Calculated properties

compound & space group & case & experiment & theory & remark & atomic volume [Å^3/atom] \\
\hline
PdCu2Al3 & P4/mmm & -0.8% isotropic strain within the (001) plane & - & EAM (force field) & doubtful: it relaxed to a cell whose proportions differ from the given one's by over 8% & 15 \\
ordered Mg0.5Cd0.25Zn0.25S & Cm & - & - & PET-MAD-S 1.6 (machine-learned potential) & - & 22 \\
Ba4Ga6O12S & I-43m & - & - & GGA-PBEsol & - & 20 \\
cubic GeTe & Fm-3m & - & volume = 26.81 Å³/atom (diffraction) & r2SCAN+SOC & - & 27 \\
MgTaRh2 & Fm-3m & - & - & HSE & - & 15 \\
ordered NaMg0.5Cd0.5F3 & R3 & - & - & GGA-PBEsol & - & 13 \\
CaLaSe2 & P4/mmm & - & - & r²SCAN & - & 27 \\
full-Heusler Co2FeGa & - & - & volume = 11.80 Å³/atom (diffraction) & r²SCAN & - & 11 \\
SnMoS4 & Cm & - & - & rVV10 & - & 21 \\
Au6AgAl2 & Fmmm & - & - & HSE & - & 17 \\
VMn3Pd12 & P4/mmm & - & - & SevenNet-0 (machine-learned potential) & - & 15 \\
Sn2HfPbO6 & P4mm & - & - & GGA-PBEsol & - & 14 \\
ordered Sn0.4375Ge0.4375Si0.125 & P3m1 & -1% isotropic strain within the (10-10) plane & - & GGA-PBEsol & - & 27 \\
Ti4FeRh & P4/mmm & -1% uniaxial strain along [110] & - & PET-OMat-S (machine-learned potential) & - & 15 \\
Co2BiO6 & P-31m & - & - & PET-OMat-S (machine-learned potential) & - & 11 \\
Ge2SnS3 & P-3m1 & - & - & B3LYP & - & 23 \\
ordered Ga0.5Al0.5Sb0.625As0.375 & P3m1 & -1.5% isotropic strain within the (11-20) plane & - & GGA-PBEsol & - & 26 \\
WAs & Pnma & +3% isotropic strain within the (001) plane & - & GGA-PBEsol & - & 17 \\
ordered VTiS2.5Se1.5 & Pm & - & - & rev-vdW-DF2 & - & 19 \\
K2V2Al2O7 & Cm & - & - & PBE+U & - & 19 \\
NbCo3NiAg & R3m & - & - & GGA-PBEsol & - & 12 \\
BiSbOTe2 & Cmc21 & - & - & GGA-PBEsol & - & 27 \\
Ti5TaRu6 & Cmmm & -1% isotropic strain within the (100) plane & - & GGA-PBEsol & - & 14 \\
GaAlBi2 & Pmm2 & -3% biaxial strain in the (001) plane & - & BEEF-vdW & - & 33 \\